BaCdC4 (Fmmm) by PBEsol -> calculated bandgap energy 0.00 eV
MgCdS₂ (Pna2₁) by G0W0 from r2SCAN (with r2SCAN's spin-orbit coupling added) -> minimum vertical band gap from one-shot GW with spin-orbit coupling 3.89 eV, calculated energy difference between the lowest direct and fundamental quasiparticle gaps (G₀W₀ including spin–orbit coupling) 0.00 eV
ScSiB₃O₈ (P2₁2₁2₁) by r2SCAN -> net magnetization 0.00 μB per atom
PdBe₅ (F-43m) by PBEsol -> resistivity ρ at 300 K 26.7 uOhm cm
LaBi₃O₄S₂ (Pm) by HSE06 -> calculated direct gap Eg^dir 2.54 eV
LaCu₂Al₃ (P6/mmm) by PBEsol -> resistivity ρ at 300 K 18.0 uOhm cm
BaGe₃ (P6₃/mmc) by r2SCAN+rVV10 -> formation enthalpy -0.42 eV/atom
KBaBi (Pnma) by HSE06+D3 -> calculated bandgap energy 1.03 eV
La₃AgGeSe₇ (P6₃) by r2SCAN -> εs 16.2
bismuth niobate (BiNbO₄) (C2/c) by HSE06 -> calculated direct gap Eg^dir 3.86 eV, calculated fundamental gap including spin–orbit effects 3.47 eV, calculated density 7.75 g/cm^3, energy above the convex hull of competing phases 29 meV/atom [lab value: BiNbO4 (P-1): band gap 3.36 eV (powder, diffuse reflectance); BiNbO4 (Pnna): band gap 3.08 eV (powder, diffuse reflectance); BiNbO4 (phase not stated): density 7.297 g/cm³ (from XRD lattice parameters)]
In₃AsTe₃ (Pmm2) by r2SCAN with spin-orbit coupling -> proportion of conduction band edge spin polarization along one axis, r2SCAN meta-GGA 97 %, r2SCAN spin splitting at the conduction band minimum 58 meV, VBM spin splitting (r2SCAN) 65 meV, αR (CBM, r2SCAN) 2.13 eV Å, valley splitting at the valence band maximum (r2SCAN) 0.000 meV
Cs2LiFeCl6 (Fm-3m) by r2SCAN+rVV10 -> net magnetization 0.00 μB per atom
BaRhCd₂F (I4/mmm), wavelength: 633, thickness: 10 by r2SCAN -> chroma √(a*² + b*²) 11, solar-weighted absorptance of a planar surface 50 %, visible light transmission (VLT) at 10 nm film thickness 42 %, hyperbolic bandwidth 0.49 eV, reflectance difference between polarizations at 633 nm 29 points
BaPaP₂ (R-3m) by PBEsol -> formation enthalpy -1.18 eV/atom
NaPbSCl (P4/mmm) by r2SCAN -> calculated density 4.85 g/cm^3, energy above the convex hull of competing phases 91 meV/atom, crystal binding energy relative to isolated atoms 3.33 eV/atom
LuTc₄P₂ (Cmmm) by r2SCAN -> lowest Drude plasma frequency in any crystal direction 2.05 eV, largest principal value of the plasma frequency tensor 4.14 eV, root mean square Fermi velocity 4.29 10⁵ m/s, ρ0λ 20.1 10⁻¹⁶ Ω m², ρλ along the best axis 13.0 10⁻¹⁶ Ω m², resistivity scaling figure of merit ρ0 × λ (worst axis) 41.8 10⁻¹⁶ Ω m²
germanium dichloride (GeCl₂) (P-3m1) by r2SCAN+rVV10 -> mean atomic volume 25.3 Å³/atom
Na₂Be₂AsP (P-6m2), temperature: 300 by Boltzmann equation in r2SCAN -> average lattice thermal conductivity at 300 K from the Boltzmann transport equation with r2SCAN 10.13 W m-1 K-1, minimum over directions of the r2SCAN lattice thermal conductivity (LTC) at 300 K 2.14 W m-1 K-1, r2SCAN anisotropy ratio (max/min) of the lattice thermal conductivity κL at 300 K 6.6, mean fractional phonon linewidth ⟨Γ/ω⟩ at T = 300 K from r²SCAN 1.3 %, off-diagonal share of the lattice thermal conductivity at 300 K from r2SCAN Boltzmann transport 1 %
MgSb₂Te₄ (R-3m) by HSE06 with spin-orbit coupling -> E_inv (HSE06, negative for inverted bands) 0.27 eV, Eg (HSE06+SOC) 0.27 eV, topological gap (HSE06) 0.00 eV
CsSn₂Br₅ (I4/mcm) by r2SCAN+rVV10 -> calculated direct gap Eg^dir 2.82 eV [lab value: optical gap 3.3 eV (powder, diffuse reflectance)]
RbAuC₄ (Pmma) by r2SCAN+rVV10 -> calculated density 5.18 g/cm^3, energy above the convex hull of competing phases 31 meV/atom, crystal binding energy relative to isolated atoms 5.99 eV/atom, total density of states (TDOS) at EF 0.12 per eV per atom
Sc2OsIn (P4/mmm) by r2SCAN -> mean atomic volume 19.3 Å³/atom
Cs3LaOBr4 (Immm) by r2SCAN -> formation enthalpy -2.42 eV/atom
LiSr4B3N6 (Im-3m) by r2SCAN with independent particles and HSE06's gap, where absorption reaches 1 per μm (remark: by direct transitions alone, 1.31 eV above the indirect gap) -> photon energy at which the absorption coefficient reaches 1 μm⁻¹ 4.52 eV
KLiPb₂Te₃ (R3m) by r2SCAN -> calculated bandgap energy 1.79 eV
HgSb2S4 (C2/m) by r2SCAN -> net magnetization 0.00 μB per atom
Li₄SrTeS₂ (R-3m) by HSE06 -> net magnetization 0.00 μB per atom
PrNi₂As₂ (P4/nmm) by r2SCAN -> mean linear thermal expansion coefficient at 300 K within the full quasi-harmonic approximation (r2SCAN) 14.9 10⁻⁶/K, fraction of the positive contribution to thermal expansion canceled by modes with negative Grüneisen parameters at 300 K (r2SCAN) 0.0 %
Pd₅HgP (P4/mmm) by r2SCAN -> formation enthalpy -0.41 eV/atom
LiRh2Sn (Fm-3m) by PBEsol -> phonon-limited resistivity along the most conductive direction at 300 K 3.94 uOhm cm, maximum-to-minimum directional resistivity ratio 1.00, phonon contribution to the electrical resistivity at 77 K (Ziman formula) 0.63 uOhm cm, phonon-limited (1/ρ)(dρ/dT) at T = 300 K 0.368 % per K, Drude scattering time τ at 300 K 38.3 fs, PBEsol plasma energy 5.69 eV
calcium indium sulfide (CaIn₂S₄) (P-3m1) by LDA -> mean atomic volume 24.3 Å³/atom [lab value: CaIn2S4 (Fd-3m): volume 22.33 Å³/atom (diffraction)]
BaCaH₂I₂ (P4mm) by rev-vdW-DF2 -> formation enthalpy -1.20 eV/atom